First-principles data

Compound, Symmetry, System, Theory, Remark, Result
VFe6Ge, P4/mmm, -, r²SCAN, -, shear elastic modulus 59 GPa; modulus of elasticity 154 GPa
Y2TiN3, P-3m1, (10-12) surface, r²SCAN, -, E_vac − E_F 2.01 eV
MgHgSeS, R3m, -, HSE06 with spin-orbit coupling, -, calculated energy band gap 1.11 eV
CdIn4As4Se, Cm, -, r²SCAN, -, mass per unit volume 5.52 g/cm³; signed distance to the hull of all other phases (positive above) 18 meV per atom; cohesive energy (E_coh) 2.91 eV atom⁻¹
Y2AgGa3, P3m1, -, r²SCAN, -, V/N 20.9 A^3/atom
NaYP2O7, P21/m, -, "an estimate of Ce³⁺'s light (r²SCAN+U ΔSCF and a learned potential's force constants, scaled to measurement)", in a strongly distorted host, estimated Ce³⁺ 5d→4f emission energy 3.83 eV
Cs2Te3, Cmc21, -, "the study of doping limits (r²SCAN+rVV10, against HSE06's band edges)", -, E_CBM − E_pin for n-type doping -0.41 eV; VBM-referenced Fermi energy at the hole-doping limit 0.01 eV
NbIrZn, P-62m, -, r²SCAN, -, bulk modulus B_0 220 GPa